Crystal & Symmetry & Theory & Result & measured \\
\hline
Al6N5P & P3m1, #156 & r²SCAN & mean density of states in a window of roughly ±0.4 eV centred on E_F 0.057 states/eV per atom & - \\
fcc Au & - & revPBE & atomic volume 18.6 A^3/atom & volume = 16.88 Å³/atom (293 K, diffraction) \\